Calculated properties

Ru-Al compound RuAl (P4_2/mmc) by DFT-PBEsol → calculated VBM–CBM gap 0.00 eV [experiment: RuAl (Pm-3m): band gap = 0 eV (metallic, no gap)]
AlSc3GeO8 (Cm) by DFT-HSE06 → calculated VBM–CBM gap 5.21 eV